r²SCAN+SOC gives Ga$_{3}$RhY$_{3}$Si$_{2}$ [P$\bar{6}$2m] a volume of 19.1 Å³/atom.
PBEsol gives In$_{3}$AuPd$_{2}$ [P$\bar{3}$m1] a volume of 17.9 Å³/atom.
r²SCAN+rVV10 predicts that NiSe6Br2 [P-1] has a volume of 26.0 Å³/atom.
r2SCAN predicts that ordered GaTe$_{0.5}$Se$_{0.5}$ [P4mm] has a volume of 23.9 Å³/atom.
PBEsol gives Al4PN3 [P-43m] a volume of 12.6 Å³/atom.
r2SCAN predicts that AgLiO [Cmmm] has a volume of 12.1 Å³/atom.
GAM predicts that Zn$_{2}$HgS$_{3}$ [Cm] has a volume of 23.0 Å³/atom.
PBEsol predicts that orthorhombic Cu2GeSe3 [Imm2] has a volume of 21.2 Å³/atom. In the lab, Cu2GeSe3 (Cc) shows a volume of 21.48 Å³/atom (293 K, diffraction).
HSE06 gives Al$_{2}$CuIr [Fm$\bar{3}$m] a volume of 13.4 Å³/atom.
PBEsol gives Rh$_{2}$HgO$_{4}$ [Fd$\bar{3}$m] a volume of 12.3 Å³/atom.
HSE06 gives wurtzite boron phosphide a volume of 11.6 Å³/atom. As measured, BP (F-43m) has a volume of 11.77 Å³/atom (diffraction).
r2SCAN gives tantalum pentoxide (Ta$_{2}$O$_{5}$) [Pmmn] (-1% [001] uniaxial strain) a volume of 13.7 Å³/atom. In the lab, unstrained Ta2O5 (Pmmm) shows a volume of 12.73 Å³/atom (diffraction).